HSE06+D3(BJ) gives C22H12N2O2S (space group P-1) (at 4 GPa) a theoretical electronic band gap of 1.12 eV. PBE0 predicts that antimony pentachloride (space group P6$_{3}$/mmc) has a theoretical electronic band gap of 3.91 eV. PBEsol+DMFT predicts that Ru$_{2}$RhCo$_{4}$Ni (space group P4/mmm) has a theoretical electronic band gap of 0.00 eV. HSE06 hybrid DFT gives AlSiO$_{3}$ (space group P-31m) a theoretical electronic band gap of 6.84 eV. r²SCAN+SOC predicts that Zr$_{2}$Te (space group Cmcm) (+3% biaxial strain in (010), no Poisson relaxation) has a theoretical electronic band gap of 0.00 eV. r²SCAN+rVV10 gives Pb$_{2}$SeTe (space group Pmn2$_{1}$) a theoretical electronic band gap of 0.72 eV. As measured, PbSe0.5Te0.5 (alloy, Fm-3m) has a band gap of 0.3 eV (300 K, optical gap). r²SCAN-L gives Sc$_{2}$SbSe (space group R-3m) a theoretical electronic band gap of 0.00 eV. DD-PBE0 gives HfAl$_{2}$F$_{8}$ (space group C2/m) (+2% biaxial strain in (010), no Poisson relaxation) a theoretical electronic band gap of 5.83 eV. revTPSS gives copper germanium telluride (space group Imm2) a theoretical electronic band gap of 0.00 eV. PBEsol+SOC predicts that RuMn$_{2}$Al$_{3}$ (space group P4/mmm) has a theoretical electronic band gap of 0.00 eV. DFT-LDA gives Sr2CaRuO6 (space group I4/m) (-2.4% biaxial strain in the (001) plane) a theoretical electronic band gap of 0.00 eV. HISS predicts that Sn3Be2Se4Te (space group R3m) (on the lattice of Cd3Be2Se4Te) has a theoretical electronic band gap of 0.00 eV. rev-vdW-DF2 predicts that C$_{2}$H$_{2}$N$_{2}$S$_{2}$ (space group Pbca) (at 1.5 gigapascals) has a theoretical electronic band gap of 2.60 eV. HSE06 hybrid DFT gives lead metastannate (space group R-3) (remark: doubtful: it relaxed to a cell whose proportions differ from the given one's by over 8%) a theoretical electronic band gap of 4.50 eV. In the lab, PbSnO3 (Fd-3m) shows a band gap of 2.8 eV (powder, UV-vis diffuse reflectance). HSE06 hybrid DFT gives Ta4MoIr3 (space group I4/mmm) (on the lattice of Zr4MoIr3) a theoretical electronic band gap of 0.00 eV. LDA (VWN) gives Ba$_{2}$CdH$_{6}$ (space group I4/mmm) a theoretical electronic band gap of 1.02 eV. B1WC gives Ba2ZnAsBi (space group P21/m) a theoretical electronic band gap of 0.94 eV. evGW0@PBEsol gives BaSrCd$_{4}$O$_{6}$ (space group C2/m) (using the BaSrCa$_{4}$O$_{6}$ cell parameters) a theoretical electronic band gap of 1.64 eV. DFT (PBEsol) predicts that MnCu$_{14}$Al (space group P4/mmm) has a theoretical electronic band gap of 0.00 eV. HSE06 hybrid DFT gives Co$_{3}$PdPt$_{2}$ (space group Amm2) (using the Co$_{3}$PdNi$_{2}$ cell parameters) a theoretical electronic band gap of 0.00 eV. HSE06 hybrid DFT gives CsAlTe$_{2}$ (space group Immm) (at 8 gigapascals) a theoretical electronic band gap of 1.74 eV. mTASK gives Rb$_{2}$LaSbTe$_{3}$S (space group Pm) a theoretical electronic band gap of 2.16 eV. HSE06 hybrid DFT predicts that Hf3InP (space group Cmcm) (+2.4% uniaxial strain along [010], other dimensions held) has a theoretical electronic band gap of 0.00 eV. HSE06 hybrid DFT predicts that TlCuSe (space group P6$_{3}$/mmc) (using the KCuSe cell parameters) has a theoretical electronic band gap of 0.56 eV. Measurements on TlCuSe (P4/nmm) find a band gap of 0.56 eV (polycrystal, doped, Arrhenius fit of Hall carrier density).